DFT results

O<sub>12</sub>SiSn<sub>5</sub> (space group #8) was studied in r2SCAN, where its electron effective mass equals 0.33 m_e. Within PBEsol, MoW<sub>3</sub> (space group #40) is found to have a calculated band gap of 0.0 eV. AgCuGa<sub>2</sub>O<sub>4</sub> (space group #10) was studied in PBEsol, where its volume equals 11 Å³/atom. Within PBEsol, Mo<sub>3</sub>NbTa (space group #107) (remark: without LO-TO splitting) is found to have a highest zone-center phonon of 261 cm-1. C<sub>5</sub>P<sub>4</sub> (space group #161) was studied in rVV10, where its lowest optical phonon at the zone centre (negative if imaginary) equals 33.78 cm⁻¹. Within PBEsol, Na<sub>2</sub>O<sub>4</sub>RbSb (space group #121) (+3% (001) biaxial strain) is found to have a calculated smallest direct gap of 2.585 eV. BiHfNi (space group #216) (-1.5% (110) biaxial strain) was studied in SevenNet-0 (machine-learned potential), where its lowest optical phonon at the zone centre (negative if imaginary) equals 118.5 cm⁻¹. Within PBEsol, GeSi<sub>3</sub>TaTi (space group #5) is found to have a bulk modulus of 167 GPa. Within PBEsol, Ni7Cu (space group Fm-3m) (remark: doubtful) is found to have a density of states within about 0.2 eV of the Fermi level of 1.390 states/eV per atom. Within PET-OMat-S (machine-learned potential), MgMoRu<sub>2</sub> (space group #123) (remark: without LO-TO splitting) is found to have a highest zone-center phonon of 334 cm-1. Ba<sub>4</sub>MgSn (space group #123) was studied in PBEsol, where its bulk modulus equals 14 GPa. HfAg5 (space group P4/mmm) (-1% biaxial strain in the (001) plane) was studied in MACE-MPA-0 (machine-learned potential), where its lowest optical phonon at the zone centre (negative if imaginary) equals 51.34 cm⁻¹. Within BEEF-vdW, antiperovskite Cr<sub>3</sub>NPt is found to have a density of states within about 0.4 eV of the Fermi level of 1.339 states/eV per atom and a highest zone-centre vibration of the computed cell of 646.7 cm⁻¹. As<sub>4</sub>Ga<sub>2</sub>In<sub>5</sub>P<sub>3</sub> (space group #160) was studied in HSE06, where its electron effective mass equals 0.05 m_e. AlInO<sub>6</sub>W (space group #149) was studied in LDA, where its shear modulus (Hill average) equals 134.0 GPa, its Young's modulus (Hill average) equals 340.0 GPa, its highest zone-centre vibration of the computed cell equals 851.9 cm⁻¹, its energy of mixing from Al2WO6 and In2WO6 in the P-31m structure equals 32.15 meV/atom, its Poisson's ratio (Hill average) equals 0.269 and its longitudinal speed of sound in a polycrystal equals 7.500 km/s. Within r2SCAN+SOC, Ga<sub>3</sub>P<sub>3</sub>S<sub>3</sub>Tl<sub>2</sub> (space group #6) (at the lattice parameters of Tl<sub>2</sub>In<sub>3</sub>P<sub>3</sub>S<sub>3</sub>) is found to have a calculated band gap of 0.5 eV. AuMoNb<sub>2</sub> (space group #225) was studied in PBEsol (remark: without LO-TO splitting), where its highest zone-center phonon equals 202 cm-1. BiNY<sub>2</sub> (space group #129) (+1% (110) biaxial strain) was studied in AM05, where its volume equals 23 Å³/atom. Measurements on unstrained CCo2 (Pnnm) find a volume of 9.38 Å³/atom (diffraction). CCo<sub>2</sub> (space group #58) (uniaxially strained by -2.4% along [100]) was studied in r2SCAN+rVV10, where its volume equals 9 Å³/atom. Al<sub>2</sub>BGaP<sub>4</sub> (space group #160) (+2.4% (0001) biaxial strain) was studied in HSE06, where its calculated smallest direct gap equals 1.565 eV. Cu<sub>2</sub>NS<sub>8</sub>Sb (space group #5) was studied in rVV10 (remark: doubtful), where its electron effective mass equals 1.22 m_e. Within PBEsol, AuV<sub>2</sub> (space group #12) (uniaxially strained by -1.6% along [001]) is found to have a density of states within about 0.2 eV of the Fermi level of 0.994 states/eV per atom, an energy relative to the unstrained cell of 1.160 meV/atom and a uniaxial stress, positive in tension of -1.560 GPa. In experiments on Ca3Zn (Re3B type, Cmcm), the density is 2.2 g/cm³ (X-ray density, X-ray diffraction). Ca<sub>3</sub>Zn (space group #221) was studied in PBEsol, where its density equals 2.483 g/cm³, its mean distance to the nearest neighbour equals 3.528 Å, its lattice constant a equals 4.989 Å and its mean distance from the Zn site to its 12 nearest neighbours equals 3.528 Å. AsCoO<sub>4</sub> (space group #12) (+2.4% (100) biaxial strain) was studied in rVV10 (remark: without LO-TO splitting), where its highest zone-center phonon equals 598 cm-1.